Hg2SSe (P-4m2), on the lattice of Cd2SSe
functional: CHGNet 0.3.0 (machine-learned potential)
elastic stiffness constant C44: 12.85 GPa
isotropic Poisson ratio (VRH): 0.436
polycrystalline longitudinal elastic wave velocity vl: 2.857 km s⁻¹
transverse sound velocity vt of the polycrystalline aggregate: 0.962 km s⁻¹
ΘD (elastic): 107.4 K

In2AlN3 (I-4m2)
functional: HSE06@PBE
theoretical Eg (direct): 1.475 eV

TaWAs2 (Pmm2), -1.2% isotropic strain within the (100) plane
functional: r2SCAN meta-GGA
remark: without LO-TO splitting
top zone-centre optical mode: 281 cm-1

Na2GeO3 (sodium metagermanate) (Cmc2_1)
functional: GW (G0W0@PBE)
theoretical bandgap energy: 5.7 eV

Cd4SeTe3 (R3m), +3% biaxial strain in the (10-10) plane
functional: PBE0
theoretical Eg (direct): 1.367 eV

V3CrO4F4 (Ama2)
functional: r2SCAN meta-GGA
total magnetic moment per atom: 0.8 Bohr magnetons per atom

GeSiCSn (Pm), -1.5% isotropic strain within the (010) plane
functional: DFT (PBEsol)
volume per atom: 18 Å3/atom

ThPd2Si2 (I4/mmm), +0.8% biaxial strain in the (001) plane
functional: SevenNet-l3i5 (machine-learned potential)
strain energy: 1.110 meV atom⁻¹
mean in-plane stress σ∥ (positive = tensile): 1.206 GPa

NaLaHf2Se6 (Amm2)
functional: DFT (PBE)
average electron effective mass: 0.42 m₀

InAl3Sb4 (Pmm2), -2.25% isotropic strain within the (100) plane
functional: HSE06@PBE
theoretical Eg (direct): 1.360 eV

Ga2Se2Te (R-3m)
functional: rev-vdW-DF2
E_form: -0.3 eV per atom

CoNiSi4 (R-3m)
functional: DFT-LDA
DOS near EF (about ±0.2 eV): 0.173 states/eV per atom

Pt3Se4Te2 (P-3m1), ordered P-3m1 structure with 33% unlike-atom pairs
functional: r²SCAN+rVV10
remark: doubtful
DOS near EF (about ±0.2 eV): 0.313 states/eV per atom

CaLa2FeO6 (R-3), +1% strain applied along the [0001] axis
functional: DFT (PBEsol)
cell length a: 5.749 Å
unit-cell edge length c: 13.35 Å
D_calc: 6.123 g/cc
average nearest-neighbor distance: 2.025 Å
shortest Fe–neighbor distance in the first coordination shell: 1.892 Å
maximum first-shell bond length around iron: 1.892 Å

rock-salt ZrN (Fm-3m)
functional: AM05
remark: without LO-TO splitting
top zone-centre optical mode: 497 cm-1

TiBiFe2O6 (R3)
functional: PET-OMat-S (machine-learned potential)
volume per atom: 12 Å3/atom

CsPbBr2I (P4/mmm), +1.6% uniaxial strain along [110]
functional: DFT (PBEsol)
volume per atom: 44 Å3/atom

Ca4PtO6 (R-3c)
functional: DFT (PBE)
volume per atom: 13 Å3/atom
experiment: volume 12.87 Å³/atom (296 K, diffraction)

CoNiGe2 (Pmc21), +1.5% biaxial strain in the (100) plane
functional: DFT (PBE)
maximum first-shell bond length around cobalt: 2.889 Å
perpendicular strain ε⊥ along the (100) normal: -2.433 %

Mg3CuZn2O6 (P3m1)
functional: MACE-MPA-0 (machine-learned potential)
remark: without LO-TO splitting
top zone-centre optical mode: 548 cm-1

Re6IrPd (P-6m2), using the Mn6IrPd cell parameters
functional: DFT (PBEsol)
DOS near EF (about ±0.2 eV): 0.378 states/eV per atom

InAl5P6 (Pmm2)
functional: DFT (PBEsol)
lowest Γ-point phonon frequency excluding acoustic modes (imaginary reported as negative): 66.06 cm-1

LiAlS2 (lithium aluminum disulfide) (R3m), using the LiAlSe2 cell parameters
functional: PBE+D3(BJ)
remark: without LO-TO splitting
top zone-centre optical mode: 535 cm-1

Ge3HfO8 (Immm), -0.75% strain applied along the [010] axis
functional: GLLB-SC
theoretical bandgap energy: 3.6 eV